Computed values

According to LDA, the (100) face of ZnIn₂GeN₄ (space group #121) (4.8 Å thick) has a work function φ of 6.1 eV.
According to r2SCAN, Cu incorporated on the Au sublattice (CuAu) (5-fold site) in Sr₂Au₃AgGa₄ (space group #21) (substitution level 1/9) has a substitutional energy of 0.8 eV.
According to r2SCAN, the (11-20) face of TaWN (space group #156) (7.6 Å thick) has a work function φ of 3.9 eV.
At the r2SCAN level, Sr incorporated on the Ba sublattice (SrBa) in Ba₄O₃ (space group #215) (substitution level 1/16) shows a substitutional energy of -0.1 eV.
According to LDA, a neutral H vacancy (VH) in CsH (space group #194) (36-atom simulation cell) (remark: doubtful: the moment doesn't fit the electron count, so bands are partly filled on this k-mesh) has a M_tot per cell of 0.867 μB and a maximum site-projected spin moment of 0.090 μB.
According to r2SCAN, Ga incorporated on the In sublattice (GaIn) in Ba₄ZnIn₂ (space group #139) (substitution level 1/8) has a substitutional energy of 0.3 eV.
At the optB88-vdW level, a slab model of the (110) surface of MgRuGa (ca. 14 Å thick) shows a work function φ of 4.1 eV.
According to r2SCAN, the (100) face of CsRbCaCl₄ (space group #107) (13.3 Å thick) has a surface energy γ of 0.2 J/m^2.
At the HSE06 level, ScInAlN₃ (space group #10) shows a calculated largest energy gap near the Fermi level of 2.397 eV and a calculated highest occupied to lowest unoccupied eigenvalue gap of 2.397 eV.
At the PBEsol level, a neutral Al vacancy in Al2SnO5 (space group Cmcm) (48-atom cell) shows a M_tot per cell of 3 μB and a maximum site-projected spin moment of 0.608 μB.
At the OFR2 level, the (100) face of Ga₃N₂P (space group #5) (10.1 Å thick) (remark: doubtful: it includes the strain energy of another functional's geometry) shows a surface energy γ of 1.0 J/m^2.
At the MACE-MPA-0+D3(BJ) (machine-learned potential) level, GaAlSeS (space group #164) (remark: without LO-TO splitting) shows a maximum zone-center phonon frequency (no LO-TO splitting) of 406 cm⁻¹.
At the LDA level, In incorporated on the Al sublattice (InAl) in Sc₂GaAlN₄ (space group #10) (substitution level 1/4) shows a calculated largest energy gap near the Fermi level of 1.197 eV and a calculated highest occupied to lowest unoccupied eigenvalue gap of 1.197 eV.
At the r2SCAN level, the (110) face of NbMo₃ (space group #225) (8.9 Å thick) shows an average nearest-neighbor distance of 2.668 Å, an extent of the slab's atomic coordinates along the surface normal of 6.734 Å and a minimum nearest-neighbour distance of 2.636 Å.
According to PBEsol, FeB4 (space group P63/mmc) has a cell volume per atom of 7 Å^3/atom. In experiments on FeB4 (Pnnm), the volume is 7.28 Å³/atom (diffraction).
According to rMS-RPBEl, InGa₂N₂As (space group #156) has a density of states N(E) averaged over approximately E_F ± 0.4 eV of 0.087 states/eV per atom.